Simulation summary

compound; space group; case; theory; remark; formation energy [eV/atom]; experiment
β-germanium nitride; -; -; DFT-LDA; doubtful: it includes the strain energy of another functional's geometry; -0.41; Ge3N4 (phase not stated): formation enthalpy = -15.1 kcal/mol, or -0.0935 eV/atom (298 K)
ZrSnS2TeSe; -; sheet; r2SCAN meta-GGA; doubtful: it includes the strain energy of another functional's geometry; -0.91; -
SrAl2Si2; P-3m1; -; PBE+D3(BJ); doubtful: it includes the strain energy of another functional's geometry; -0.30; -
Sn2GeSeTe2; P3m1; -; PET-MAD-S 1.6 (machine-learned potential); -; -0.23; -
GeBi2Te4; R3m; -; r2SCAN meta-GGA; doubtful: it includes the strain energy of another functional's geometry; -0.18; GeBi2Te4 (R-3m): formation enthalpy = -114 kJ/mol, or -0.169 eV/atom
Li2IrReO6; R-3; -; MACE-MPA-0 (machine-learned potential); -; -1.63; -
NaScAg2P2; P-62m; -; DFT (PBE); -; -0.56; -
AlInGa4N6; Cmm2; -; PET-OMat-S (machine-learned potential); doubtful: it includes the strain energy of another functional's geometry; -0.17; -
Rb4WSeO6; P3; -; DFT (PBE); doubtful: it includes the strain energy of another functional's geometry; -1.59; -
Sr3CrN3; P63/m; -; DFT (PBE); -; -0.85; -
ordered InAs0.5Sb0.5; P3m1; -; DFT (PBEsol); -; -0.10; -
GaAl2PAs2; Imm2; -; PET-MAD-S 1.6+D3(BJ) (machine-learned potential); -; -0.57; -
ordered W0.75Mo0.25B2; P3m1; -; revTPSS; -; -0.41; -
AgAlSeS; I2_12_12_1; -; WC; doubtful: it includes the strain energy of another functional's geometry; -0.67; -
Cs2Pt3S4; Fmmm; -; DFT-LDA; doubtful: it includes the strain energy of another functional's geometry; -0.85; -
NaYBi; I4/mmm; -; WC; doubtful: it includes the strain energy of another functional's geometry; -0.62; -
BiSbGa2Te6; Pm; sheet, 1 layer; SevenNet-0+D3(BJ) (machine-learned potential); -; -0.15; -
ordered AlSb0.25As0.5P0.25; P-42m; -; r2SCAN meta-GGA; -; -0.52; -
PtAuGe8; C222; -; PET-OMat-S (machine-learned potential); -; 0.00; -
Na2MgSeS; I2_12_12_1; -; PBEsol+D3(BJ); -; -1.17; -
ordered Hf0.5Zr0.5S2; C2/m; -; DFT-LDA; doubtful: it includes the strain energy of another functional's geometry; -1.70; -
ordered Hf0.5Zr0.5STe0.5Se0.5; -; freestanding sheet; r2SCAN meta-GGA; doubtful: it includes the strain energy of another functional's geometry; -1.52; -
marcasite-type ruthenium diantimonide; -; -; LAK; doubtful: it includes the strain energy of another functional's geometry; -0.23; formation enthalpy = -50.39 kJ/mol (powder, high-temperature direct synthesis calorimetry)
ordered Pb3Cd0.5Hg0.5SeTe3; Imm2; -; PET-OMat-S (machine-learned potential); -; -0.38; -